Calculated properties

formula, symmetry, case, method, remark, result, experiment
monoclinic AgAuS2, "C2/m, no. 12", -, hybrid DFT (HSE06), -, computed least direct gap 1.64 eV; computed band gap with spin-orbit coupling 0.70 eV, -
tetragonal Nb5Ge2B, "I4/mcm, no. 140", -, DFT (r2SCAN), -, net magnetic moment 0.00 μB per atom, -
Ca3V2O8, C2/m, -, DFT (r2SCAN), -, formation energy -3.08 eV per atom, Ca3V2O8 (R3c): formation enthalpy -3782.5 kJ/mol (298 K)
"two-thirds As-terminated, one-third P-terminated Ge(111) surface held at +0.7% strain", -, -, DFT (PBEsol), -, grafting energy 0.338 eV per site, -
silicon(211), -, -, DFT (r2SCAN), -, surface energy 1.66 J/m², Si (Fd-3m): surface energy 1.23 J/m² ({111} implied)
orthorhombic BaSc2Sb, "Cmcm, no. 63", -, r²SCAN+rVV10, the magnetic order is undecided, largest atomic moment 0.36 μB; magnetisation 0.08 T; size of the spin polarisation at Fermi level 4 %; lead of parallel spins over the best other order 1.1 meV per magnetic atom, -
trigonal Th2N2S(01-12), "P-3m1, no. 164", -, DFT (r2SCAN), -, surface energy 1.09 J/m², -
Bi2Si3O9, P63/m, -, DFT (r2SCAN), -, formation energy -2.45 eV per atom, -
cubic Mg2SiS4, "Fd-3m, no. 227", -, hybrid DFT (HSE06), -, computed band gap 2.25 eV, -
hexagonal PrNiHgH2(10-12), "P6_3/mmc, no. 194", no spin, DFT (r2SCAN), -, work function 3.62 eV, -
4H-SiC grown at T = 1200 °C with anion share 1 and doped with Al to 10^15.4 cm^-3, -, -, r²SCAN, an upper limit, log10 of the compensating charge per cm³ 12, -
"HfO2: monoclinic HfO2 with 2 F and 1 Ti added, and 1 Hf and 1 O removed, structure 6350b9", -, -, PBEsol, -, energy from the start -0.93 eV, -
LiBe2AlSe4, Pc, -, DFT (r2SCAN), -, density 3.85 g/cm³; energy above competing phases 35 meV/atom; cohesive energy 3.93 eV/atom, -
"Cu: the Cu(111) surface with 2 Si and 2 H added, structure 9da2ca", -, -, PBEsol, -, energy from the start 0.45 eV, -
monoclinic MgTeO4, "P2/c, no. 13", -, r²SCAN+rVV10, -, formation energy -1.84 eV per atom, -
La2NiC2, I4/mmm, -, DFT (r2SCAN), -, net magnetic moment 0.00 μB per atom, -
hexagonal PrPtP, "P6_3/mmc, no. 194", -, DFT (r2SCAN), -, density 9.82 g/cm³; energy above competing phases -98 meV/atom; states at Fermi level 0.38 per eV per atom, -
H-Si(NH)-O-Si-CH3 surface dimer, -, -, DFT (PBE), -, strain and crowding energy 1.14 eV per dimer; ionisation energy 4.19 eV, -
hexagonal W2CO2, "P6_3/mmc, no. 194", compare: mixture, LDA against the same mixture, -, energy in LDA above the mixture of its competing phases 27 meV per atom, -
wurtzite zinc(II) selenide, "P6_3mc, no. 186", -, hybrid DFT (HSE06), -, computed band gap 2.52 eV, band gap 2.8 eV (wurtzite)
orthorhombic Na2CdS2, "Ibam, no. 72", -, hybrid DFT (HSE06), -, computed least direct gap 2.73 eV, -
⅔ CN + ⅓ As on the Si face of 3C-SiC(111), -, -, DFT (PBEsol), counted from the hydrogen-terminated face, added surface stress -1.53 N/m, -
tetragonal EuRu2Ga2B, "P4/mmm, no. 123", -, DFT (r2SCAN), -, net magnetic moment 0.00 μB per atom, -
cubic CsFe(CN)3(311), "Fm-3m, no. 225", no spin, r²SCAN+rVV10, may be polar, surface energy 1.16 J/m², -
LaIr2Si2, I4/mmm, -, DFT (r2SCAN), -, density 10.90 g/cm³; cohesive energy 6.63 eV/atom; states at Fermi level 0.31 per eV per atom, -
SrPtP, P213, -, DFT (r2SCAN), -, density 7.96 g/cm³; cohesive energy 4.88 eV/atom; states at Fermi level 0.225 per eV per atom, -
rhombohedral Hf3Cu3Sn3Sb, "R3c, no. 161", -, DFT (r2SCAN), -, net magnetic moment 0.00 μB per atom, -
orthorhombic HfSi3, "Cmcm, no. 63", -, DFT (r2SCAN), -, mean surface energy of the equilibrium shape 1.30 J/m²; share of the equilibrium shape on its main form of face 48 %; flatness of the equilibrium shape 1.1; elongation of the equilibrium shape 1.1; sphericity of the equilibrium shape 0.94; formation energy of a 5 nm particle -0.144 eV per atom, -
"NV⁻ in 3C-SiC with side Sn at (+2, +2, −2)% strain", -, -, "PBE (216 sites)", -, zero-field splitting D 858.4 MHz; contact coupling a of ¹³C at C1 74.1 MHz; dipolar coupling b of ¹³C at C1 18.8 MHz, -
GaAl3Sb4, P-43m, -, r²SCAN+D4, -, net magnetic moment 0.00 μB per atom, -
trigonal lithium hexafluorozirconate, "P-31m, no. 162", -, DFT (r2SCAN), -, volume 10.9 Å³ per atom, volume 11.09 Å³/atom (diffraction)
triclinic Pb3Mg4TiO12, "P1, no. 1", -, r²SCAN+rVV10, -, volume 11.5 Å³ per atom, -